According to optPBE-vdW, Pb<sub>3</sub>Ge<sub>12</sub>Si [R3m] has a density of states within about 0.4 eV of the Fermi level of 0.123 states/eV per atom.
According to PET-OMat-S (machine-learned potential), Mn3N2 [I4/mmm] (+2% biaxial strain in the (001) plane) (remark: not the ground state) has a volume of 10 Å³ per atom.
According to LDA, C18H12ClN3O3 [P-1] has a computed band gap of 2.0 eV.
According to BEEF-vdW, NiLi<sub>2</sub>CuO<sub>4</sub> [P2/m] has a net magnetic moment of 0.3 μB per atom.
According to LDA, AuAg<sub>5</sub>Sn<sub>6</sub> [P-3m1] has a density of states within about 0.4 eV of the Fermi level of 0.340 states/eV per atom.
At the DSH level, ordered MgSe<sub>0.5</sub>S<sub>0.5</sub> [Pmc2<sub>1</sub>] shows an onset of strong absorption (10 per μm) of 5.884 eV, a reflectance at 589 nm of 11.11 %, a refractive index at 589 nm of 2.000, an extinction coefficient at 589 nm of 0.000, a refractive index at 193 nm of 3.130 and an extinction coefficient at 193 nm of 0.477.
According to r2SCAN+rVV10, TiMoInC [P6<sub>3</sub>mc] has a formation energy of -0.5 eV per atom.
At the OFR2 level, Hf<sub>2</sub>VS<sub>6</sub> [R-3] (external pressure of 2 GPa) shows a spin polarisation near the Fermi level of 92.72 % and a largest spin moment on one atom of 1.112 μB.
According to SOGGA, RuMo4Ni [P3m1] (at 7.5 GPa) has a volume of 14 Å³ per atom.
At the PET-OMAD-S (machine-learned potential) level, Nb3HfO8 [Pmmm] (+1% uniaxial strain along [100]) shows a volume of 12 Å³ per atom.
At the PBEsol level, Ba<sub>2</sub>TiSnO<sub>6</sub> [Fm-3m] (ε<sub>biax</sub> = -2.25% in the (001) plane) shows a static dielectric constant of 31.
According to r²SCAN, CdZnHfSe<sub>4</sub> [I-4] has a hole mass (harmonic mean over directions) of 1.199 m_e.
According to HSE06, MoCuCo [P2<sub>1</sub>/m] (remark: doubtful: it includes the strain energy of another functional's geometry) has a formation energy of 0.5 eV per atom.
According to rVV10, C<sub>7</sub>H<sub>5</sub>ClO<sub>2</sub> [P2<sub>1</sub>] (remark: doubtful: the cell isn't fully relaxed) has a mean electron effective mass of 4.07 electron masses.
At the HISS level, Sr<sub>2</sub>Pd<sub>3</sub>CuBi<sub>4</sub> [P-4m2] shows a computed band gap of 0.0 eV.
According to PBEsol, hexagonal Ni<sub>3</sub>In (-0.8% strain applied along the [0001] axis) has a volume of 12 Å³ per atom.
According to OFR2, TiW<sub>2</sub>NiSi<sub>4</sub> [Pm] (+2.4% strain applied along the [010] axis) has a density of states within about 0.2 eV of the Fermi level of 0.652 states/eV per atom.
At the HSE06+D3 level, C10H4Cl2N2S [P-1] (at 6 GPa) shows a computed band gap of 1.8 eV.
According to PBEsol, BaCaCuZn4Ge3 [P-4m2] (+3% biaxial strain in the (001) plane) has a computed band gap of 0.0 eV.
According to PBEsol, Pd<sub>5</sub>As [C2/m] has a volume of 15 Å³ per atom. In experiments on Pd5As (C2), the volume is 14.81 Å³/atom (diffraction).
At the r2SCAN-L level, Co<sub>3</sub>PtPd [R3m] (FM spin arrangement) shows a density of states within about 0.4 eV of the Fermi level of 1.017 states/eV per atom, a spin polarisation near the Fermi level of -68.48 % and a largest spin moment on one atom of 1.936 μB.
At the r²SCAN level, CaPdCuGa2 [I-4m2] (at 5 GPa) (remark: doubtful) shows a lattice constant a of 4.085 Å, a lattice constant c of 10.37 Å, a shortest distance from Pd to its first shell of neighbours of 2.447 Å, a longest distance from Pd to its first shell of neighbours of 2.447 Å and a change in volume of -6.221 %.
At the rVV10 level, C<sub>8</sub>H<sub>26</sub>B<sub>2</sub>N<sub>4</sub> [P-1] shows a volume of 7 Å³ per atom.
At the HSE06 level, CrP2Se6 [R3] (+1.5% biaxial strain in the (0001) plane) shows a net magnetic moment of 0.2 μB per atom.
At the HSE06 level, ScTaN<sub>2</sub>O [Fmmm] shows a formation energy of -1.8 eV per atom.
According to PBEsol, YScIn2N4 [R3m] (+3% biaxial strain in the (0001) plane, other dimensions held) (remark: doubtful: two programs disagree under PBEsol) has an energy relative to the unstrained cell of 29.64 meV/atom.
According to PBEsol, TiVO<sub>4</sub> [I4<sub>1</sub>md] has a volume of 10 Å³ per atom.
According to r²SCAN, Pt<sub>5</sub>GeP [P4/mmm] has a density of states within about 0.2 eV of the Fermi level of 0.414 states/eV per atom.
According to r²SCAN, Sc4IrNi2Zn [R-3m] (-1.5% uniaxial strain along [1-100]) has a volume of 17 Å³ per atom.
At the PET-OMAD-S (machine-learned potential) level, BaSrHf2O6 [P4/mmm] shows a volume of 14 Å³ per atom.
According to r²SCAN, HfTa<sub>2</sub>VO<sub>8</sub> [C222] (external pressure of 12 GPa) has a longest distance from O to its first shell of neighbours of 2.122 Å and a change in volume of -7.070 %.
According to PET-OMat-S (machine-learned potential), CuNi<sub>2</sub>IO<sub>6</sub> [R3] has a bulk modulus of 141 GPa.